DFT results

With r²SCAN, we obtain for CsCuSe in Cmcm, no. 63 an atomic volume of 37 Å³/atom.

With r²SCAN, we obtain for Fe2Co in P-3m1, no. 164 (under biaxial strain of +1.5% in the (0001) plane) an atomic volume of 12 Å³/atom.

Calculations on LiNbO3 in P4mm with r²SCAN yield an atomic volume of 13 Å³/atom. Measurements on LiNbO3 (R3c) find a volume of 10.62 Å³/atom (300 K, diffraction).

With MACE-MPA-0 (machine-learned potential), we obtain for CrGeS2 in R-3m, no. 166 (remark: not the ground state) an atomic volume of 19 Å³/atom.

Calculations on FeCo4Ge3 in P4/mmm with HSE yield an atomic volume of 12 Å³/atom.

With MACE-MPA-0 (machine-learned potential), we obtain for CuAlGaO4 in Imma, no. 74 an atomic volume of 10 Å³/atom.

With N12, we obtain for Rh5Pb3 in Cmmm, no. 65 an atomic volume of 17 Å³/atom.

Calculations on Ga2Al2N3As in Pmm2, no. 25 with r²SCAN yield an atomic volume of 13 Å³/atom.

Calculations on RbMoSeO6 in P312, no. 149 with OFR2 yield an atomic volume of 16 Å³/atom.

Calculations on TiRu3B in Pm-3m, no. 221 with LDA yield an atomic volume of 13 Å³/atom.

With PET-OMat-S+D3(BJ) (machine-learned potential), we obtain for MgHg3S4 in I-42m, no. 121 an atomic volume of 25 Å³/atom.

With GGA-PBEsol, we obtain for RuPtO4 in Cmmm (+2.4% biaxial strain in the (001) plane) an atomic volume of 11 Å³/atom.

Calculations on Cu2PbTe3 in Imm2, no. 44 with PET-OMat-S (machine-learned potential) yield an atomic volume of 30 Å³/atom.

Calculations on IrAsSe in P2_13, no. 198 with GGA-PBEsol yield an atomic volume of 17 Å³/atom.

Calculations on CuBS2 in I-42d, no. 122 (under biaxial strain of +2.25% in the (100) plane) with r2SCAN+D3(BJ)-ATM yield an atomic volume of 14 Å³/atom.

With GGA-PBEsol, we obtain for Ba2AuAs in R-3m an atomic volume of 36 Å³/atom.

With r²SCAN, we obtain for YSi2Ge2 in P-3m1 an atomic volume of 20 Å³/atom.

With MACE-MPA-0+D3(BJ) (machine-learned potential), we obtain for KPtO6I in P312, no. 149 (under biaxial strain of +0.75% in the (11-20) plane) an atomic volume of 16 Å³/atom.

Calculations on Pt4In7Sn in P-43m, no. 215 with r²SCAN yield an atomic volume of 22 Å³/atom.

Calculations on ZnGePSb in Cm with SG4 yield an atomic volume of 24 Å³/atom.

Calculations on Rb4Li2BiSb in Amm2, no. 38 (uniaxially strained by +3% along [001]) with HSE12 yield an atomic volume of 41 Å³/atom.

Calculations on Au8Mn3Cu in C2/m, no. 12 with HSE yield an atomic volume of 17 Å³/atom.

With SevenNet-0 (machine-learned potential), we obtain for fluorite-type ErH2 an atomic volume of 11 Å³/atom. When it is measured, the volume is 11.20 Å³/atom (diffraction).

Calculations on Ta2PtAg3 in R-3m with HSEsol yield an atomic volume of 17 Å³/atom.